DFT results

In experiments on HfN (Fm-3m), the resistivity is 33 μΩ cm (295 K, handbook value). B1 HfN was studied in GGA-PBEsol (remark: doubtful), where its phonon-limited resistivity at 300 K equals 11.2 μΩ cm.

Ti2ScN (P6_3/mmc, no. 194) was studied in GGA-PBEsol, where its phonon-limited resistivity at 300 K equals 74.3 μΩ cm.